First-principles data

We ran LDA on Ta3NbO10 (Pm) (-0.8% biaxial strain in the (001) plane) and found that its lattice parameter a is 3.820 Å, its length of lattice vector b is 3.776 Å, its lattice constant c is 12.98 Å, its theoretical density is 7.058 g cm⁻³, its average distance from each atom to its closest neighbor is 1.901 Å and its shortest Nb nearest-neighbour distance is 1.823 Å.
We ran PBEsol on Ba2ZrPbO6 (#123) and found that its volume is 15 Å3/atom.
We ran PET-OMat-S (machine-learned potential) on PdFe (#187) and found that its volume is 14 Å3/atom.
We ran LDA on rhombohedral LAO (+1% (11-20) biaxial strain) and found that its ε(0) is 26. When unstrained LaAlO3 (R-3c) is measured, the static permittivity is 24.1 (single crystal, K11 and K33 about equal, at 145 GHz).
When ScTaInC (#187) is calculated with LDA, the N(E) within ~0.2 eV of EF is 0.361 states/eV per atom.
We ran PBEsol on ZrSi2C2Sn (#44) and found that its theoretical density is 5.202 g cm⁻³, its average distance from each atom to its closest neighbor is 2.075 Å, its lattice parameter a is 3.058 Å, its length of lattice vector b is 3.137 Å, its lattice constant c is 19.31 Å and its avg. NN distance at the Zr site (2 neighbors) is 2.824 Å.
When ZrTiSiGe (#47) is calculated with PET-OMAD-S (machine-learned potential), the E_f is -0.6 eV/atom.
When CoPt2Si6 (Immm) is calculated with MACE-MPA-0 (machine-learned potential), the bulk modulus is 150 GPa.
When Ba2GaTaO6 (#123) ((100) in-plane biaxial strain of +2.4%, no out-of-plane cell relaxation) is calculated with HSE06@PBE, the computed electronic band gap is 3.2 eV.
We ran PBEsol on ScInAl2O6 (#164) and found that its lowest Γ-point phonon frequency excluding acoustic modes (imaginary reported as negative) is 109.5 cm-1, its ⟨ε∞⟩ is 4.027, its static refractive index n(0) averaged over directions is 2.007 and its birefringence n∥ − n⊥ relative to the optic axis is -0.068.
When Ca3TiCAs2 (#187) is calculated with PBEsol, the N(E) within ~0.2 eV of EF is 0.566 states/eV per atom, the DOS spin polarization near EF is 7.00 % and the maximum spin magnetic moment on a single atom is 0.659 Bohr magnetons.
We ran SevenNet-l3i5+D3(BJ) (machine-learned potential) on SnGeSb4Te8 (P1) and found that its E_f is -0.1 eV/atom.
When tantalum phosphide (#187) (keeping the MoP lattice) is calculated with PBE, the average distance from each atom to its closest neighbor is 2.461 Å and the avg. NN distance at the Ta site (6 neighbors) is 2.461 Å.
When SnGeSb4S8 (R-3m) is calculated with r2SCAN, the effective mass of electrons is 0.25 mₑ.
When ScGaGeSiO7 (#1) is calculated with r2SCAN, the ε(0) is 11.
We ran r2SCAN+rVV10 on RuAl2 (#139) and found that its E_f is -0.7 eV/atom.
When cubic perovskite BTO (-1% [001] uniaxial strain) is calculated with PBE, the strain energy is 1.005 meV per atom and the applied uniaxial stress (σ > 0 for tension) is -2.376 GPa.
When L21 Co2FeAl is calculated with PBE, the magnetic moment per atom is 1.2 μB/atom. In experiments on it, the saturation moment per atom is 1.3 μB (Heusler).
When Pb3GeSn2 (#44) (+4.5% (010) biaxial strain) is calculated with r2SCAN, the N(E) within ~0.2 eV of EF is 0.213 states/eV per atom and the ⟨σ∥⟩ (tension positive) is 2.807 GPa.
When ScAl3N4 (Cm) is calculated with GLLB-SC, the computed minimum direct band gap is 5.954 eV.
When Ba2In2O5 (Ima2) is calculated with HSE06@PBE, the computed electronic band gap is 2.3 eV. When it is measured, the optical gap is 2.94 eV (at an unstated temperature, by diffuse reflectance spectroscopy, on a polycrystal).
When AuBi3 (Pm-3m) is calculated with PBE, the E_f is 0.2 eV/atom.
When luzonite-type Ga3AlAs4 (under an applied pressure of 4 GPa) is calculated with PBE, the volume is 23 Å3/atom.
When α-copper(I) tetrachloroaluminate (+0.5% [001] uniaxial strain) is calculated with PBE+D3(BJ), the volume is 24 Å3/atom. When unstrained CuAlCl4 (Pna21) is measured, the volume is 25.06 Å³/atom (293 K, diffraction).